r2SCAN meta-GGA gives Ge₂Hf₃SiZr₃ (P6̄2m) an energy of formation of -0.70 eV/atom.
PBEsol+DMFT gives MnPt₁₀ (C2/m) (remark: doubtful: differences from other cells or methods may come from unequal k-meshes, smearings or other settings) a largest lasting moment of a d shell in the paramagnet of 3.893 μB and a largest instantaneous moment of a d shell of 4.006 μB.
MACE-MPA-0 (machine-learned potential) predicts that Mn5NiCo6 (Cmmm) (remark: without LO-TO splitting) has a top optical phonon of 257 cm-1.
DFT (PBEsol) predicts that AgGeLiTe₄Zn (I4̄) (remark: doubtful: the gap is so narrow that the bands may be crossed or inverted) has a theoretical band gap of 0.10 eV.
DFT (PBEsol) predicts that CoCuFeGeSn (Pmma) (collinear uudd ordering) has a largest spin moment on one atom of 1.247 μB and a density of states within about 0.4 eV of the Fermi level of 0.739 states/eV per atom.
MACE-MPA-0 (machine-learned potential) predicts that Au₃Pd₃V₂ (Fmmm) has a bulk modulus of 151 GPa.
DFT-LDA predicts that FeRe (Pmma) has a density of states within about 0.2 eV of the Fermi level of 0.986 states/eV per atom and a mean Fermi velocity of 3.818 10⁵ m/s.
PET-OMat-S (machine-learned potential) gives LiMnAs (P4/nmm) (+1% biaxial strain in the (100) plane) a volume of 15.8 Å³/atom. Experiment gives unstrained LiMnAs (P4/nmm) a volume of 18.72 Å³/atom (diffraction).